DFT results

| crystal | space group | system | theory | remark | result | measured |
|---|---|---|---|---|---|---|
| LaNiCu2 | P-1 | (001) facet, film thickness 6.0 Å | HSE12s | doubtful: it includes the strain energy of another functional's geometry | surface energy γ 1.14 J/m² | - |
| In6Al2Sb3P3As2 | Cm | - | r2SCAN | - | mass density 4.952 g/cm3; mean nearest-neighbour distance 2.569 Å; unit cell dimension a 14.93 Å; b 8.583 Å; unit cell dimension c 8.648 Å; cell angle beta (conventional cell) 125.1 degrees | - |
| Co2V2O7 | C2/m | - | r2SCAN | - | atomic volume 11.8 Å³/atom | Co2V2O7 (P21/c): volume = 11.71 Å³/atom (diffraction) |
| Ru3PtGa4 | R-3m | Cd substituting for Ga (14-fold site), 1 in 16 | HSE06 | - | ΔE_sub 1.95 eV | - |
| SrCr4Se8 | R-3m | Nb dopant on a Cr site (site 1 of 2), site fraction 1/8 | PBEsol+DMFT | - | largest screened d-shell local moment in the paramagnetic phase 3.060 μ_B; maximum instantaneous local moment of a d shell 3.311 μ_B | - |
| Ba2Cu2HfS5 | C2/m | - | PBEsol | - | formation enthalpy -1.51 eV atom⁻¹ | - |
| Ti2Ge | I4/mcm | (101) facet, film thickness 15.6 Å | PBEsol | - | work function φ 3.72 eV | - |
| LaP2 | Cc | Sr dopant on a La site (site 3 of 4), site fraction 1/8 | r2SCAN | - | unit cell dimension a 12.62 Å; b 14.04 Å; unit cell dimension c 8.898 Å; avg. dopant–NN distance (10 neighbors) 3.161 Å; volume change per atom 0.710 % | - |
| Sc4FeCoSi2Ge2 | Cm | - | SevenNet-0 (machine-learned potential) | - | bulk elastic modulus 106 GPa | - |
| Zr2SSe2Te | Cm | - | r2SCAN | doubtful: the gap is so narrow that the bands may be crossed or inverted | calculated lowest direct band-gap energy E_dir 0.196 eV | - |
| PtCu2Al | C2/m | neutral antisite Cu on the Al sublattice, 36-atom simulation cell | r2SCAN+SOC | - | N(E) within ~0.4 eV of EF 0.299 states/eV per atom | - |
| ordered Sn0.8Ge0.2Te | I4 | - | PBEsol | - | C33 112.3 GPa; C44 12.00 GPa; ν (Hill average) 0.240; longitudinal sound velocity vl (polycrystalline) 3.504 km s⁻¹; transverse wave speed cT in a polycrystalline solid 2.048 km s⁻¹; Debye temperature (elastic) 217.2 K | Sn0.8Ge0.2Te (alloy, NaCl type, Fm-3m): Debye temperature = 130 K (powder, effective value for Sn atoms, cubic phase, p-type, Mössbauer recoilless fraction) |